Calculations on a neutral Ti vacancy in TiTaAl6 (P4/mmm) (32-atom cell, from the pure elements) with DFT-r2SCAN yield a defect formation energy of 2.88 eV.
Calculations on a neutral B vacancy in wurtzite boron nitride (48-atom cell, B-rich) with DFT (LDA) (remark: doubtful: it includes the strain energy of another functional's geometry) yield a defect formation energy of 8.79 eV.
With LAK, we obtain for Ga at the Ge position (site 2 of 2) in Pt2Ge (P31m) (1 in 9) (remark: doubtful: it includes the strain energy of another functional's geometry) a substitution energy E_sub of -0.49 eV.
Calculations on a NbWMo(010) slab (Fmm2) (9.0 Å film) with DFT (LDA) yield a mean NN distance of 2.686 angstrom, a film thickness t from the outermost nuclear positions of 6.768 angstrom and a closest atom–atom distance of 2.655 angstrom.
Calculations on InGaSe2 (Cm) with PBE+D3(BJ) yield a formation enthalpy of -0.52 eV per atom.
Calculations on a slab model of the (110) surface of NbRh (about 8 Å thick, with Ir for the outermost Rh) with DFT-PBEsol yield a mean NN distance of 2.730 angstrom, a separation of the outermost nuclei along the surface normal of 6.125 angstrom and a separation between a replacement atom and the closest atom in the rest of the thin film of 2.693 angstrom.
With SevenNet-0 (machine-learned potential), we obtain for Ag substituting for Fe in FeSb3 (Im-3) (1 in 8) a substitution energy E_sub of 0.74 eV.
Calculations on a B2 CoGa(110) slab (12.2 Å film) with DFT-PBE yield a mean NN distance of 2.464 angstrom, a film thickness t from the outermost nuclear positions of 10.62 angstrom and a closest atom–atom distance of 2.412 angstrom.
Calculations on a 2D sheet of WSSe (Cm) (1 layer) with DFT (LDA) (remark: doubtful) yield a VBM depth below vacuum of 6.02 eV.
With DFT-PBEsol, we obtain for In4GaP2As3 (Imm2) an average distance from In to its 4 nearest neighbors of 2.596 angstrom.
Calculations on Hf substituting for Ti in TiAl3 (C2/m) (1 in 6) with DFT-r2SCAN yield a density of states within about 0.4 eV of the Fermi energy of 0.533 states/eV per atom.
Calculations on BaSrHfTiO6 (Pmm2) with DFT-PBE yield a theoretical bandgap of 2.59 eV.
Calculations on the (110) surface of TiRhCoAl (P4mm) (8.5 Å film) with DFT-PBEsol yield a mean NN distance of 2.457 angstrom, a film thickness t from the outermost nuclear positions of 6.559 angstrom and a closest atom–atom distance of 2.313 angstrom.
With DFT (LDA), we obtain for the (110) surface of diamond cubic Si (Fd-3m) (9.7 Å film, hydrogen-capped) a surface formation energy with respect to the bulk and H2 molecules of -0.012 J m⁻².
With PBE+D3(BJ), we obtain for a 2D sheet of titanium oxybromide (TiOBr) (Pmmn) (2 layers) a work function φ of 4.77 eV.
Calculations on γ-alane with MACE-MPA-0 (machine-learned potential) yield an atomic volume of 9.9 Å^3/atom. As measured, it has a volume of 9.52 Å³/atom (293 K, diffraction).
Calculations on the (110) surface of orthorhombic tridymite (silicon dioxide) (C2221) (4.4 Å film) with PBE+D3(BJ) yield a VBM depth below vacuum of 8.35 eV. Experiment gives SiO2 (amorphous) an ionisation energy of 9.4 eV.
With MACE-MPA-0+D3(BJ) (machine-learned potential), we obtain for SnSiO4 (Pc) a formation enthalpy of -2.23 eV per atom.
With PBE+D3(BJ), we obtain for Mo3VS8 (Imm2) a lattice constant a of 3.148 angstrom, a cell length b of 23.72 angstrom and a lattice constant c of 5.458 angstrom.
Calculations on a slab model of the (100) surface of Na3Sn (about 10 Å thick) with DFT-PBEsol yield a density of states within about 0.2 eV of the Fermi energy of 0.592 states/eV per atom.
Calculations on a 2D sheet of WReS3Te (P21/m) (2 layers) with r²SCAN+rVV10 yield an energy of cleavage of 0.39 J m⁻².
Calculations on MgMnS2 (Cm) with SCAN (remark: not the ground state) yield a largest on-site spin moment of 4.424 Bohr magnetons.
Calculations on silver copper sulfide (AgCuS) (Cmcm) with DFT-PBEsol yield an atomic volume of 17.6 Å^3/atom. When it is measured, the volume is 18.00 Å³/atom (diffraction).
With DFT-PBE, we obtain for a neutral In antisite on the Pt site (12-fold site) in Pt5InPb (P4/mmm) (28-atom cell) a mean radial displacement of the defect's first coordination shell (positive outward) of 0.015 angstrom and a largest displacement magnitude among host-lattice atoms of 0.119 angstrom.
With DFT-PBE, we obtain for a neutral Cl vacancy in Na2ClBr (R-3m) (28-atom cell, from the pure elements) a defect formation energy of 4.44 eV.
Calculations on SnWO5 (Pmc21) with DFT (LDA) yield a formation enthalpy of -2.09 eV per atom.
Calculations on a hcp copper(0001) slab (10.3 Å film) with DFT-PBEsol yield a mean NN distance of 2.525 angstrom, a film thickness t from the outermost nuclear positions of 8.241 angstrom and a closest atom–atom distance of 2.524 angstrom.
With DFT-PBEsol, we obtain for a theta-aluminum oxide(001) slab (11.0 Å film) (remark: doubtful: it includes the strain energy of another functional's geometry) a surface formation energy of 1.97 J m⁻². Experiment gives Al2O3 (phase not stated) a mean surface energy of 0.905 J/m² (face).
Calculations on C11b tungsten disilicide with PET-OMAD-S (machine-learned potential) yield an atomic volume of 13.4 Å^3/atom. Experimentally, it has a volume of 13.48 Å³/atom (diffraction).
Calculations on Cu substituting for Mg in Mg3ZnO4 (Pm-3m) (1 in 12) with vdW-DF yield a total spin moment per cell of 1 Bohr magnetons and a largest on-site spin moment of 0.583 Bohr magnetons.
Calculations on a sphalerite zinc telluride(110) slab (4.4 Å film) with DFT-HSE06 yield a theoretical bandgap of 3.18 eV. In experiments on bulk ZnTe (F-43m), the band gap is 2.39 eV (2 K).
With DFT-PBEsol, we obtain for Ga2AlP3 (I-4m2) a lattice constant a of 3.854 angstrom and a lattice constant c of 16.33 angstrom.